DFT results

CdCrO6I (space group P-31m, #162) / MS-B86bl (remark: doubtful: it includes the strain energy of another functional's geometry) / energy per atom referenced to the P312 atomic arrangement: 260.2 meV/atom
ZnHgSSe (space group P3m1) / evGW@r²SCAN / calculated minimum direct energy gap: 1.351 eV
PtFe2 (space group C2/m, #12) / BEEF-vdW / net spin moment: 2.0 μ_B/atom
ordered Rb2Al2.5In0.5 (space group Imm2, #44), (001) biaxial strain, ε = +2% / r²SCAN / strain energy Es: 4.425 meV/atom / average in-plane stress (tensile positive): 1.026 GPa
Ni3Co2 (space group Cmmm), on the lattice of Rh3Co2 / GGA-PBEsol / longitudinal sound speed in the polycrystalline material: 4.203 km/s / polycrystalline transverse sound velocity: 2.184 km/s / θD from the mean sound velocity: 313.9 K
FeTi5 (space group Cmmm, #65) / HSE / calculated energy band gap: 0.0 eV
triiron aluminide (space group Fm-3m, #225), (111)-plane biaxial strain: +2%, cell clamped out of plane / PET-OMat-S (machine-learned potential) / strain energy Es: 9.919 meV/atom / average in-plane stress (tensile positive): 6.395 GPa
iron trigallide (space group P42/mnm, #136) / HSE / calculated minimum direct energy gap: 1.544 eV
K2TeO2F4 (space group I4/m, #87) / r²SCAN / ρ: 3.420 g/cm3 / mean NN distance: 2.090 Å / unit-cell edge length a: 5.658 Å / c-axis length: 9.518 Å / ⟨dNN⟩ (K site, 8-fold coordination): 2.848 Å
SnMn3 (space group P63/mmc, #194) / r²SCAN / density of electronic states g(E) within roughly 0.2 eV on either side of the Fermi level: 0.793 states/eV per atom / spin polarization near EF: -53.65 % / largest local magnetic moment (spin contribution): 3.830 Bohr magnetons [observed: ordered moment = 3 μB (for Mn, by neutron diffraction)]
HfBaAs2O8 (space group P-3m1, #164), in the BaHfP2O8 lattice / HSE / average electron effective mass: 0.50 m_0
Mo3CrC2N2 (space group P-6m2, #187) / optB86b-vdW / density of electronic states g(E) within roughly 0.2 eV on either side of the Fermi level: 0.384 states/eV per atom
Lu3Si7 (space group Cmmm, #65) / GGA-PBEsol / formation energy from the elements: -0.5 eV/atom
AlB2-type chromium diboride / HSE / cell volume per atom: 8 Å³ per atom [observed: volume = 7.82 Å³/atom (diffraction)]
Sc5Rh4Pd (space group P4/mmm) / r²SCAN / formation energy from the elements: -1.1 eV/atom
ReSnS2Se2 (space group Pm, #6), external pressure of 4 GPa / HSE / density of electronic states g(E) within roughly 0.2 eV on either side of the Fermi level: 0.477 states/eV per atom
NbHf3C2Si2 (space group P-3m1, #164), ordering with P-3m1 symmetry, 0% of pairs unlike / r²SCAN (remark: doubtful) / energy per atom referenced to the P3m1 atomic arrangement: -5.710 meV/atom
LaBaNO (space group Pca21, #29) / r²SCAN / cell volume per atom: 23 Å³ per atom
SnHgCu2Te4 (space group I-42m, #121), under uniaxial strain of -2.4% in the [001] direction / GGA-PBEsol / calculated energy band gap: 0.0 eV
Ta2AlLuO8 (space group P2, #3) / r²SCAN (remark: doubtful: it includes the strain energy of another functional's geometry) / formation energy from the elements: -3.3 eV/atom
YScSb (space group P4/nmm) / r²SCAN / cell volume per atom: 26 Å³ per atom
Zn2Ir2VTiMg2 (space group P-4m2, #115) / HSE / bulk elastic modulus: 156 GPa
Hf3SSe3Te2 (space group P3m1, #156) / rev-vdW-DF2 / cell volume per atom: 26 Å³ per atom
FeTi4C2N3 (space group R3m, #160) / AM05 / density of electronic states g(E) within roughly 0.2 eV on either side of the Fermi level: 0.207 states/eV per atom